- rhombohedral cesium germanium chloride, geometry from r2SCAN plus rVV10 nonlocal correlation: G0W0@r2SCAN, plus r2SCAN's shift by spin-orbit coupling calculated bandgap 3.30 eV
- cubic ZrO2 (Fm-3m): B3LYP calculated bandgap 5.24 eV; vs experiment: band gap 5.8 eV (cubic fluorite, indirect)
- magnesite (magnesium carbonate) (R-3c): BEEF-vdW calculated bandgap 5.19 eV
- InSb (indium antimonide): HSE06 calculated bandgap 0.29 eV; vs experiment: band gap 0.23 eV (zinc blende, literature experimental data extrapolated to 0 K)
- BiCdO2Cl (P21/m), geometry from r2SCAN plus rVV10 nonlocal correlation: PBE0 calculated bandgap 4.88 eV
- inverse spinel cobalt gallate (Imma), cell and ions relaxed in r2SCAN+U: HISS calculated bandgap 3.82 eV; vs experiment: CoGa2O4 (Fd-3m): optical gap 3.55 eV (single crystal, melt-grown bulk, ellipsometry)
- cubic magnesium stannide: OFR2 calculated bandgap 0.08 eV; vs experiment: band gap 0.21 eV (antifluorite, 298 K)
- yellow-phase cesium tin iodide (Pnma), geometry from r2SCAN plus rVV10 nonlocal correlation: CAM-B3LYP calculated bandgap 5.20 eV
- Mg3(BO3)2 (magnesium orthoborate) (Pnnm): HSE06+D3 calculated bandgap 7.52 eV
- clausthalite (lead selenide): HSE06+D3 calculated bandgap 0.57 eV; vs experiment: band gap 0.27 eV (powder, diffuse reflectance)
- antifluorite potassium oxide: revPBE+D3 calculated bandgap 2.04 eV
- Ni2Mo3O8 (P63mc), cell and ions relaxed in r2SCAN+U: HSE06 calculated bandgap 2.78 eV; vs experiment: band gap 1.7 eV (polar hexagonal A2Mo3O8 (kamiokite type), single crystal, optical transmittance)
- RbInS2 (C2/c), geometry from r2SCAN plus rVV10 nonlocal correlation: r2SCANh calculated bandgap 3.34 eV
- Ba3P3O10Cl (Pca21), geometry optimized with r2SCAN: DD-r2SCANH with spin-orbit coupling calculated bandgap 9.11 eV
- NaSmP2S6 (P21/c): HSE06 (remark: 4f levels left out) calculated bandgap 3.85 eV
- pyrite-type platinum diarsenide, geometry optimized with r2SCAN: DD-RSH-CAM (remark: without spin–orbit coupling, which may invert its bands) calculated bandgap 0.37 eV; vs experiment: band gap 0.5 eV
- orthorhombic holmium cobaltite: r2SCAN0 (remark: 4f levels left out) calculated bandgap 4.60 eV
- KInSe2 (C2/c), geometry from r2SCAN plus rVV10 nonlocal correlation: r2SCAN0 calculated bandgap 3.48 eV; vs experiment: KInSe2 (C2/c): band gap 2.71 eV (film, UV/visible spectroscopy)
- RuIn3 (P42/mnm), geometry optimized with r2SCAN: G0W0@r2SCAN calculated bandgap 0.49 eV
- Ba2HgS5 (Pnma): r2SCAN+D3 calculated bandgap 1.94 eV
- Rb2AgVS4 (Fddd), geometry from r2SCAN plus rVV10 nonlocal correlation: G0W0@r2SCAN calculated bandgap 2.77 eV
- Cs5P5Se12 (P-4), on the r2SCAN+rVV10 structure: CAM-B3LYP calculated bandgap 4.79 eV; vs experiment: optical gap 2.17 eV (approximate, absorption edge)
- Fe2MnGa (Fm-3m): revTPSS calculated bandgap 0.00 eV
- KNb3O8 (potassium triniobate) (Cmcm): PBE0 calculated bandgap 4.97 eV; vs experiment: band gap 3.7 eV (powder)